Calculated properties

- orthorhombic Cs1 Cu1 La2 Se4 [Cmcm], neutral Cs-site vacancy (V(Cs)), calculated in a cell of 32 atoms: HSE06 calculated max. energy gap near E_F 1.775 eV, calculated gap between the highest occupied and lowest unoccupied levels 0.000 eV
- Zn2Ge3O8 [C2/m]: HSE06 calculated electronic band gap 4.21 eV
- hexagonal calcium monophosphide [P6̄2m], Sn substitutional on P (Sn(P)) (site 1 of 2), 1 of 18 replaced: HSE06 calculated max. energy gap near E_F 0.503 eV
- cubic La2 Pd1 Ru1 [Fm3̄m], (110)-oriented surface, 5.0 Å thin film: optB88-vdW (remark: doubtful: it includes the strain energy of another functional's geometry) surface energy σ 0.96 J/m2
- monoclinic Ga2 In3 P2 Sb3 [C2], Sn substitutional on In (Sn(In)) (site 1 of 2), 1 of 9 replaced: vdW-DF2 calculated gap between the highest occupied and lowest unoccupied levels 0.000 eV
- monoclinic Ag1 Au2 Cs1 Se2 [C2/m]: TASK calculated max. energy gap near E_F 2.691 eV, calculated gap between the highest occupied and lowest unoccupied levels 2.691 eV
- rhombohedral Cu1 Ni2 Sn4 [R3̄m], (101̄1)-oriented surface, 10.7 Å thin film: HSE12s (remark: doubtful: it includes the strain energy of another functional's geometry) surface energy σ 0.90 J/m2
- orthorhombic Fe2 La1 N1 P1 [Cmcm], (100)-oriented surface, 3.7 Å thin film: r²SCAN average nearest-neighbor distance 1.977 Å, film thickness measured between the outermost atomic centers 2.023 Å, shortest interatomic distance d_min 1.692 Å
- rhombohedral Ga4 Mn1 [R3̄m], Ru substitutional on Ga (Ru(Ga)), 1 of 24 replaced: HISS DOS near E_F (about ±0.4 eV) 0.244 states/eV per atom, spin polarization near the Fermi level 4.29 %, total spin moment m_s of the cell 0.742 μB, highest spin magnetic moment among all atomic sites 3.028 μB
- hexagonal Mo2 S1 Te3 [P6̄m2], neutral antisite S on the Mo sublattice (S(Mo)) (site 2 of 3), 36-atom host supercell, chemical potentials taken from the elemental phases: rVV10 formation energy E_f 3.26 eV
- orthorhombic Nb2 Ru1 V3 [Cmmm]: r²SCAN average distance d_avg from V to the 8 nearest atoms 2.679 Å
- trigonal N1 Ti1 V1 [P3m1], (112̄0)-oriented surface, 5.8 Å thin film: r²SCAN (remark: doubtful) surface energy σ 2.88 J/m2
- In1 Pd1, slab model of the (001) surface, ~10 Å thick: r²SCAN vacuum work function 4.35 eV
- orthorhombic F14 In2 Lu1 Sc3 [Imm2]: PBEsol photon energy at which the absorption coefficient reaches 10 μm⁻¹ 4.447 eV, 589 nm reflectivity 8.343 %, real part of the complex refractive index at 589 nm 1.812, imaginary refractive index (589 nm) 0.000, real part of the complex refractive index at 193 nm 1.685, imaginary refractive index (193 nm) 0.306
- Ta1 V5 W6, slab model of the (001) surface, ≈13-Å-thick layer, film plane {110} in the underlying cubic frame, outermost V exchanged for Ti: HSE06 DOS near E_F (about ±0.2 eV) 0.733 states/eV per atom
- Br6 Cd1 V2, neutral Br-site vacancy (v(Br)) (next to 1 Cd and 2 V) in a sheet, calculated in a cell of 27 atoms: PBEsol (remark: not the ground state; doubtful) vacuum work function 4.90 eV
- monoclinic Bi2 O4 Zn1 [C2/m], Pb substitutional on Bi (Pb(Bi)), 1 of 8 replaced: MACE-MPA-0 (machine-learned potential) (remark: doubtful: the cell's symmetry or starting geometry may have kept it from a lower structure) energy of substitution 0.60 eV
- orthorhombic Al4 Ca1 [Fmmm]: optB88-vdW DOS near E_F (about ±0.4 eV) 0.354 states/eV per atom
- tetragonal Bi4 Se1 Y5 [I4/m], (100)-oriented surface, 19.4 Å thin film: vdW-DF-cx vacuum work function 3.38 eV
- 2H-niobium disulphide [P6₃/mmc], vanadium substitutional on Nb, 1 of 8 replaced: r2SCAN+D3(BJ) (remark: doubtful: the cells may be in different spin or electronic states, so their differences needn't come from the stated change) DOS near E_F (about ±0.4 eV) 0.368 states/eV per atom
- rhombohedral H1 Se2 Ta1 [R3m], atomically thin sheet, 2-layer slab: rev-vdW-DF2 ionization energy 5.83 eV
- tetragonal Pb1 Te2 [I4/mcm], P substitutional on Te (P(Te)), 1 of 16 replaced: PBEsol energy of substitution 0.75 eV
- tetragonal Ge2 Ru1 Zr2 [P4/mbm], neutral Zr-site vacancy (V(Zr)), calculated in a cell of 30 atoms: r2SCAN+rVV10 DOS near E_F (about ±0.4 eV) 0.482 states/eV per atom
- Ni5GeAs2 [Immm], (001) surface, 16.8 Å film: PBEsol DOS near E_F (about ±0.2 eV) 0.603 states/eV per atom
- cubic perovskite BaMoO₃ [Pm3̄m], Ce substitutional on Ba (Ce(Ba)), x_Ce = 25%: PBEsol (remark: doubtful) total spin moment m_s of the cell 1.171 μB
- rhombohedral As4 Bi3 Pt4 Sb1 [R3]: HSE06 DOS near E_F (about ±0.4 eV) 0.126 states/eV per atom
- monoclinic Ni2 Ta1 Te3 [P2₁/m], atomically thin sheet, 2-layer slab: r2SCAN+rVV10 energy of cleavage 0.39 J/m2
- triclinic As2 Cu1 Mn2 O8 [P1̄], (001)-oriented surface, 6.2 Å thin film: r2SCAN+rVV10 ionization energy 6.38 eV
- orthorhombic Ge3 Ta3 Ti2 V1 [Amm2]: rSCAN (remark: doubtful: it includes the strain energy of another functional's geometry) mixing energy relative to TiTaGe and VTaGe in the P6̄2m structure 31.77 meV per atom
- monoclinic Al2 As1 In3 Sb4 [C2], (100)-oriented surface, 5.0 Å thin film: HSE06 average nearest-neighbor distance 2.690 Å, film thickness measured between the outermost atomic centers 5.530 Å, shortest interatomic distance d_min 2.471 Å
- tetragonal Li2 Ra1 Se4 Sn1 [I4̄2m], (100)-oriented surface, 10.7 Å thin film: r²SCAN surface energy σ 0.39 J/m2
- orthorhombic La1 Se3 Yb1 [Cmcm]: PBEsol (remark: doubtful: two programs disagree under PBEsol) average volume per atom 25.9 A^3/atom [expt.: volume 26.41 Å³/atom (diffraction)]